Calculated properties

rev-vdW-DF2 gives PbSe (space group I4/mmm) a median optical transition energy E$_{med}$ of 2.578 eV.

GFN1-xTB (tight binding) gives Ti$_5$C$_2$N$_3$ (space group Immm, #71) an atomic volume of 9.5 Å³/atom.

DFT (PBEsol) predicts that Mg3Y2CuAu (space group P1) has an atomic volume of 22.6 Å³/atom.

DFT (PBEsol) predicts that ZrScGa$_4$ (space group P6/mmm, #191) has an electronic DOS in a window of about ±0.2 eV centered on the Fermi energy of 0.285 states/eV per atom.

r²SCAN+D3(BJ) gives HfSnS$_3$Se (space group Cm, #8) (uniaxial [010] strain of -2.4%) a d$_{max}$ from Se to its first coordination shell of 2.675 Å and a mean ε$_{trans}$ of 0.550 %.

DFT (PBEsol) gives GaAlSTeSe (space group P1, #1) an atomic volume of 26.0 Å³/atom.

r2SCAN meta-GGA gives Ta$_8$Sn (space group I4/mmm, #139) an E$_{form}$ of -0.01 eV/atom.

MACE-MPA-0 (machine-learned potential) gives Ga$_2$AlB$_2$As$_5$ (space group Cm, #8) (Cm configuration, 50% heteroatomic pairs) an E$_{form}$ of -0.07 eV/atom.

SevenNet-0 (machine-learned potential) gives LiOsP2O6 (space group R3m) an E$_{form}$ of -1.38 eV/atom.

DFT (PBEsol) gives 2H-YCuO$_2$ (space group P6$_3$/mmc, #194) a calculated lowest direct bandgap of 2.737 eV.

r2SCAN meta-GGA predicts that RbNaLiNiO$_2$ (space group I-4m2, #119) has an electronic DOS in a window of about ±0.2 eV centered on the Fermi energy of 0.800 states/eV per atom, a near-E$_F$ spin polarization of -100 % and a largest atomic spin magnetic moment of 0.787 μ_B.

r2SCAN meta-GGA gives SrMnPtAs$_2$ (space group F222, #22) a magnetic moment per atom of 0.00 μB per atom.

HSE06 hybrid DFT gives HfZrV4 (space group Cm) (on the lattice of ZrTaV4) an electronic DOS in a window of about ±0.4 eV centered on the Fermi energy of 0.883 states/eV per atom.

GW (G₀W₀@r²SCAN) gives C$_6$F$_4$S$_4$ (space group P2$_1$/c, #14) a calculated bandgap energy of 2.98 eV.

HSE06 hybrid DFT gives Hf$_3$FeRh$_2$ (space group P4/mmm, #123) (remark: doubtful: it includes the strain energy of another functional's geometry) an E$_{form}$ of -0.74 eV/atom.

MACE-MPA-0 (machine-learned potential) gives YGaSnSi (space group P4/mmm, #123) (+3% (110) biaxial strain) an energy relative to the unstrained structure of 12.32 meV/atom and a mean in-plane stress σ$_∥$ (positive = tensile) of 3.007 GPa.

MACE-MPA-0 (machine-learned potential) gives Ti$_3$VCo$_4$ (space group P4/mmm, #123) a lowest ω$_{opt}$(Γ) (< 0 if imaginary) of 76.80 cm⁻¹.

r2SCAN meta-GGA gives AgZrP2 (space group P4/nmm) a mass per unit volume of 6.367 g/cm³, an average nearest-neighbor distance of 2.673 Å, an a-axis length of 3.712 Å, a unit-cell edge length c of 9.881 Å and an Ag-site bond length averaged over the 8 nearest neighbours of 2.676 Å.

r2SCAN meta-GGA predicts that RhAu$_3$Cu$_4$ (space group I4/mmm, #139) has an elastic tensor component C$_{33}$ of 178.0 GPa, an elastic tensor component C$_{44}$ of 86.17 GPa, a ν$_{VRH}$ of 0.376, an aggregate compressional wave velocity V$_P$ of 4.057 km s⁻¹, a v$_t$ (polycrystal) of 1.811 km s⁻¹ and a θ$_D$ from elastic constants of 252.2 K.

PBEsol+DMFT predicts that In$_3$Ag$_2$Co$_2$Sb$_3$ (space group P3m1, #156) has a highest long-lived on-site d-electron moment in the paramagnetic (PM) phase of 0.186 μ_B, a maximum instantaneous local moment of a d shell of 1.364 μ_B and a m*/m$_{band}$ of 1.232.

DFT (PBEsol) predicts that Ca4FeNi2C5 (space group C2/m) (remark: not the ground state) has a magnetic moment per atom of 0.13 μB per atom.

r2SCAN meta-GGA gives FePd$_4$Zn (space group P4/mmm, #123) (+3.6% [110]/[001] shear strain) (remark: not the ground state) a magnetic moment per atom of 0.00 μB per atom.

DFT (PBEsol) gives HfSiSe (space group P4/nmm, #129) a shear modulus (VRH average) of 86.66 GPa, a polycrystalline Young's modulus (Hill) of 211.8 GPa, an elastic tensor component C$_{11}$ of 239.3 GPa, an elastic tensor component C$_{12}$ of 78.95 GPa, an elastic tensor component C$_{13}$ of 87.62 GPa and an elastic tensor component C$_{33}$ of 169.2 GPa.

DFT (PBEsol) gives MgZn8 (space group I4/mmm) an electronic DOS in a window of about ±0.2 eV centered on the Fermi energy of 0.299 states/eV per atom.

Measurements on unstrained V4GaS8 (F-43m) find a volume of 17.34 Å³/atom (diffraction). PET-OMAD-S (machine-learned potential) predicts that cubic V$_4$GaS$_8$ (-0.75% (001) biaxial strain) has an atomic volume of 16.4 Å³/atom.

HSE06 hybrid DFT gives Nb$_7$Ni (space group R-3m, #166) (uniaxial [11-20] strain of -1%) an atomic volume of 16.9 Å³/atom.

MS2 predicts that Ag$_2$Al (space group Pmmn, #59) (-0.5% (001) biaxial strain) has an electronic DOS in a window of about ±0.2 eV centered on the Fermi energy of 0.310 states/eV per atom.

DFT (PBEsol) gives NpNi$_2$Si$_2$ (space group I4/mmm, #139) an electronic DOS in a window of about ±0.4 eV centered on the Fermi energy of 1.672 states/eV per atom and a largest atomic spin magnetic moment of 3.220 μ_B.

r2SCAN meta-GGA gives Sc$_2$CuInO$_5$ (space group P3m1, #156) (under 9 GPa pressure) an a-axis length of 3.220 Å, a unit-cell edge length c of 11.29 Å, a mass per unit volume of 5.704 g/cm³, an average nearest-neighbor distance of 2.072 Å, a minimum first-shell coordination distance d$_{min}$ of O of 1.949 Å and a d$_{max}$ from O to its first coordination shell of 2.382 Å.

OFR2 gives MgHf$_2$Pt$_4$Zn (space group R-3m, #166) (uniaxial [0001] strain of +1.2%) a calculated bandgap energy of 0.00 eV.

PET-OMat-S (machine-learned potential) predicts that AlB2-type YB$_2$ has an elastic tensor component C$_{44}$ of 163.5 GPa, a ν$_{VRH}$ of 0.130, an aggregate compressional wave velocity V$_P$ of 8.271 km s⁻¹, a v$_t$ (polycrystal) of 5.395 km s⁻¹ and a θ$_D$ from elastic constants of 767.2 K.

r2SCAN meta-GGA gives Ti$_8$Pb (space group I4/mmm, #139) (remark: doubtful: the average over energy may be far from the value at the Fermi level itself, and can even change the other way) an electronic DOS in a window of about ±0.2 eV centered on the Fermi energy of 1.125 states/eV per atom.